First-principles data

ZrTiO4 (Pmn21), (100) surface, 3.9 Å film
functional: DFT (PBEsol)
calculated band gap: 4.24 eV
measured: bulk ZrTiO4 (alloy, Pbcn): band gap = 3.65 eV (diffuse reflectance at room temperature)

wurtzite cadmium telluride(10-10) slab, 4.0 Å thick layer
functional: DFT (PBE)
calculated band gap: 1.71 eV
measured: CdTe (wurtzite, P63mc): band gap = 1.53 eV (nanostructure, micro-photoluminescence)

PbCdI4 (lead cadmium iodide) (P2/m)
functional: LDA (VWN)
calculated band gap: 1.90 eV

chalcopyrite-type ZGP(110) slab, 5.8 Å thick layer
functional: PBE+D3
calculated band gap: 0.32 eV
measured: bulk ZnGeP2 (chalcopyrite, I-42d): band gap = 2.1 eV

TiC (P63/mmc)
functional: PW91
calculated band gap: 0.00 eV

MoSeTe, atomically thin sheet
functional: HSE06 hybrid DFT
calculated band gap: 1.95 eV

NaC (I41/acd), (110) surface, 4.8 Å film
functional: LAK
calculated band gap: 4.13 eV

tetragonal thallium indium ditelluride (I4/mcm)
functional: BLYP
calculated band gap: 0.80 eV
measured: band gap = 0.86 eV (indirect)

ordered CoGe0.5Si0.5 (P21)
functional: rSCAN
calculated band gap: 0.00 eV

CrNbS4 (Cm)
functional: PBE+D3(BJ)
calculated band gap: 0.00 eV

ordered Ga0.5In0.5P0.5Sb0.5 (P3m1)
functional: DFT (PBE)
calculated band gap: 0.00 eV

ZB indium(III) phosphide(110) slab, 8.3 Å thick layer
functional: DFT-LDA
calculated band gap: 1.16 eV
measured: bulk InP (cubic (-43m), F-43m): band gap = 1.35 eV

MoSTe (Cm), sheet, 2 layers
functional: PBE0@PBE
calculated band gap: 2.07 eV

Ag2As2S3Se3 (Cm)
functional: HSE03
calculated band gap: 0.83 eV

2H-tin(IV) sulfide (P-3m1), atomically thin sheet, layer count 4
functional: HSE06 hybrid DFT
calculated band gap: 2.23 eV
measured: SnS2 (P-3m1): band gap = 2.27 eV (monolayer)

CdAs (cadmium arsenide) (Pbca), (010) surface plane, 7.8 Å thick layer
functional: HSE06@PBE
calculated band gap: 1.24 eV